Computed values

BEEF-vdW gives VIr$_2$Rh (space group P4/mmm, #123) (+2% biaxial strain parallel to (110)) an average DOS within approximately ±0.2 eV of the Fermi level of 0.618 states/eV per atom, an average v$_F$ of 4.467 10⁵ m/s, an elastic strain energy of 20.91 meV per atom and an average in-plane stress (σ$_{xx}$ + σ$_{yy}$)/2 (tensile > 0) of 11.57 GPa.
PET-MAD-S 1.6 (machine-learned potential) gives Cd$_5$HgS$_5$Se (space group P3m1, #156) (remark: without LO-TO splitting) a maximum zone-center phonon frequency (no LO-TO splitting) of 296 cm-1.
DFT-HSE06 gives NaSr2AcTe4 (space group P2/m) a lattice parameter a of 8.113 Å, a lattice constant b of 4.749 Å, a c-axis lattice parameter of 8.159 Å, a crystal density of 5.224 g cm⁻³, a mean nearest-neighbor separation of 3.299 Å and a cell angle beta (conventional cell) of 108.9 degrees.
HSE06+D3 gives HfS$_3$ (space group P2$_1$/m, #11) (uniaxial strain ε = +1.5% along [010]) a d$_{max}$ from Hf to its first coordination shell of 2.692 Å and an average strain perpendicular to the loading direction of -0.319 %.
optB88-vdW gives SnNb$_3$C$_2$Ge$_2$ (space group Pmm2, #25) an average DOS within approximately ±0.2 eV of the Fermi level of 0.617 states/eV per atom.
r2SCAN+D3(BJ) predicts that NbP2 (space group C2/m) (+0.5% biaxial strain in the (001) plane) has an elastic strain energy of 0.814 meV per atom and an average in-plane stress (σ$_{xx}$ + σ$_{yy}$)/2 (tensile > 0) of 1.622 GPa.
DFT-r2SCAN gives Ag$_2$O$_3$ (space group Fdd2, #43) (ε = +3% along [001], all other strain components zero) an elastic strain energy of 2.757 meV per atom and a uniaxial normal stress (compression negative) of 2.256 GPa.
DFT-r2SCAN gives GaMoO$_4$F (space group P4/nmm, #129) a lowest q = 0 optical phonon frequency ν$_{opt}$ (minus sign if imaginary) of -81.28 cm-1.
DFT (LDA) predicts that NiAl2 (space group P-62m) has an average DOS within approximately ±0.2 eV of the Fermi level of 0.363 states/eV per atom.
r2SCAN+SOC gives Ta$_2$Nb$_5$ (space group R$\bar{3}$m, #166) a calculated band gap of 0.00 eV.
DFT-r2SCAN predicts that Rh2Ni2Mg3In (space group Fmmm) (-3% biaxial strain in the (100) plane) has a V/N of 14.2 Å3/atom.
mBEEF predicts that BaSrPdSi (space group R3m, #160) (remark: doubtful) has an average v$_F$ of 3.167 10⁵ m/s.
r2SCAN+SOC predicts that Hf$_3$ZrTa$_4$N$_4$ (space group I4mm, #107) has an average DOS within approximately ±0.4 eV of the Fermi level of 0.426 states/eV per atom and a ΔE$_{mix}$ vs. P4/nmm ZrTaN and P4/nmm HfTaN of 1.053 meV per atom.
DFT-HSE06 gives CdIr$_2$Sn$_2$ (space group P$\bar{3}$m1, #164) (+2% biaxial strain parallel to (0001)) (remark: without LO-TO splitting) a maximum zone-center phonon frequency (no LO-TO splitting) of 208 cm-1.
DFT-r2SCAN predicts that Mg$_3$ZnGa$_2$Al$_3$ (space group P$\bar{6}$2m, #189) (remark: doubtful: two programs disagree under PBEsol) has a c-axis lattice parameter of 4.003 Å.
DFT-r2SCAN predicts that YInSe$_2$ (space group Amm2, #38) has a bulk modulus K of 62 GPa.
r2SCAN+SOC predicts that PdCoO$_2$ delafossite (+2.4% equibiaxial strain in (0001), other strain components zero) has an average DOS within approximately ±0.2 eV of the Fermi level of 0.138 states/eV per atom, an elastic strain energy of 16.52 meV per atom and an average in-plane stress (σ$_{xx}$ + σ$_{yy}$)/2 (tensile > 0) of 10.20 GPa.
DSH+SOC gives BeCdGe2As4 (space group I-4) (-2% uniaxial strain along [001]) a calculated smallest direct gap of 1.134 eV.
DFT (LDA) predicts that wurtzite GaP (+3% biaxial strain parallel to (11$\bar{2}$0)) has a calculated band gap of 0.99 eV. Experimentally, GaP (P63mc) has a band gap of 2.19 eV (nanostructure, film, 10 K, photoluminescence excitation).
WC gives ZrO2 (space group P42/nmc) (at 5 GPa) a calculated smallest direct gap of 4.119 eV. When ZrO2 (tetragonal, P42/nmc) is measured, the smallest direct gap is 5.87 eV (film, nanostructure, 5 nm layers in Al2O3 nanolaminate, Al2O3 absorption subtracted, optical transmission and reflection).
DFT-PBEsol predicts that CoPt$_4$Ni (space group P4/mmm, #123) (uniaxial strain ε = +1.5% along [100]) has a V/N of 13.7 Å3/atom.
DFT-PBEsol predicts that TaVB4 (space group P6/mmm) (2 + 2 superlattice) has an electrical resistivity at 300 K of 10.2 uOhm cm.
DFT-PBEsol predicts that Zn$_5$S$_2$SeTe$_2$ (space group R3m, #160) (uniaxial strain ε = +0.5% along [1$\bar{1}$00]) (remark: without LO-TO splitting) has a maximum zone-center phonon frequency (no LO-TO splitting) of 323 cm-1.
DFT-HSE06 gives Nb$_4$Pd (space group Fmmm, #69) an average DOS within approximately ±0.4 eV of the Fermi level of 0.838 states/eV per atom.
DFT-HSE06 predicts that Ga$_2$Sb$_2$TeS$_3$Se$_2$ (space group P1, #1) (using the Ga$_2$Al$_2$TeS$_3$Se$_2$ cell parameters) (remark: without LO-TO splitting) has a maximum zone-center phonon frequency (no LO-TO splitting) of 370 cm-1.
DFT-PBEsol gives Li$_3$AlP$_2$ (space group Ibam, #72) a bulk modulus K of 42 GPa.
DFT (LDA) gives PtTeSe (space group Pmn21) a ΔH$_f$ of -0.25 eV atom⁻¹.
DFT-PBEsol gives Au$_3$In (space group I4/mmm, #139) an average DOS within approximately ±0.2 eV of the Fermi level of 0.306 states/eV per atom.
MACE-MPA-0 (machine-learned potential) predicts that Ru$_5$Al (space group P$\bar{6}$m2, #187) has a V/N of 13.9 Å3/atom.
PET-OMAD-S (machine-learned potential) predicts that LiGaSiSe$_4$ (space group I$\bar{4}$, #82) has a ΔH$_f$ of -0.68 eV atom⁻¹.
DFT-PBEsol gives SrGeSn$_2$O$_6$ (space group Imm2, #44) (remark: without LO-TO splitting) a maximum zone-center phonon frequency (no LO-TO splitting) of 718 cm-1.
BEEF-vdW gives AuBeAs (space group P6$_3$mc, #186) an average DOS within approximately ±0.2 eV of the Fermi level of 0.086 states/eV per atom, an elastic stiffness coefficient c$_{11}$ of 100.5 GPa, an elastic stiffness coefficient c$_{12}$ of 146.2 GPa, an elastic stiffness coefficient c$_{13}$ of 38.79 GPa, an elastic stiffness coefficient c$_{33}$ of 97.02 GPa and an elastic stiffness coefficient c$_{44}$ of 21.85 GPa.